First-principles data

We ran DFT (PBEsol) on tetragonal MgCuAs in P4/nmm, tetragonal and found that its density of states within about 0.4 eV of the Fermi level is 0.088 states/eV per atom.
We ran DFT (PBEsol) on the FeB-type TiSi(001) surface in Pnma, orthorhombic (thickness t = 9.9 Å) and found that its density of states within about 0.2 eV of the Fermi level is 0.836 states/eV per atom.
When a sheet of GaSe in P-6m2 (2 layers) is calculated with rev-vdW-DF2, the ionization potential is 5.6 eV. Experimentally, GaSe (P-6m2) has an ionisation energy of 5.4 eV (ultraviolet photoemission in ultrahigh vacuum).
When the (110) surface of VCo2Al in Fm-3m (4.0 Å film) is calculated with DFT (PBEsol), the work function is 4.7 eV.
We ran DFT (PBEsol) on the (11-20) surface of Ga2AlP3 in P3m1 (3.9 Å film) and found that its ionization potential is 5.8 eV.
When InAl2GaAsPSb2 in Cm is calculated with DFT (PBEsol), the mean electron effective mass is 0.08 electron masses.
When trigonal Cu2ZrP2 in P-3m1, trigonal is calculated with PET-OMAD-S (machine-learned potential), the volume is 15 Å³ per atom.
We ran DFT-LDA on tetragonal PtLi2H2 in I4/mmm, tetragonal and found that its density of states within about 0.4 eV of the Fermi level is 0.107 states/eV per atom.
When the rhombohedral ZnGePAs(11-20) surface in R3m, rhombohedral (thickness t = 3.9 Å) is calculated with PBE+D3, the electron affinity is 4.2 eV.
We ran DFT (PBE) on rhombohedral GaAlO3 in R-3, rhombohedral and found that its calculated band gap is 3.8 eV. In the lab, GaAlO3 (alloy, R-3c) shows a band gap of 6.45 eV (film, XPS energy-loss onset).
When the tetragonal ScYN2(110) surface in P4/mmm, tetragonal (thickness t = 4.7 Å) is calculated with DFT (PBE), the electron affinity is 2.4 eV.
We ran r2SCAN meta-GGA on neutral Cu in an interstitial position (Cu(i)) in monoclinic Al2S3 in Cc, monoclinic (S-rich environment, 30 atoms per supercell) and found that its formation energy is 2.2 eV.